Computed values

Formula; Space group; Method; Volume [Å³/atom]; lab value
triclinic Na2Ni3RuO8; P-1; r²SCAN+U; 12; -
perovskite KNiF3; Pm-3m; HSE06; 13; -
rhombohedral Rh6Al7; R-3m; r2SCAN; 14; -
LaGdO2Cl2; P4mm; r2SCAN; 19; -
tetragonal AgZn2BS4; I-4; r²SCANh; 18; -
cubic Sm3PbN; Pm-3m; r2SCAN; 24; -
cubic KAu; Fm-3m; PBE; 40; -
orthorhombic Hg4FeSe5; Imm2; r2SCAN; 28; -
Cs2LiYSb2; Ibam; r2SCAN; 40; -
orthorhombic Cs2CaTe2; Ibam; r2SCAN; 51; -
trigonal SrBe2As2; P-3m1; r2SCAN; 19; -
ThCr2Si2-type SrCo2Si2; -; r2SCAN; 17; -
orthorhombic RbCr2OS2; Pmma; r2SCAN; 19; -
CuZn(OH)2F2; Fdd2; r²SCAN+rVV10; 9; -
tetragonal Zr5OsC3; P4/mmm; r2SCAN; 15; -
FeO2; I-42d; HSE06; 15; FeO2 (P1): volume = 14.21 Å³/atom (diffraction)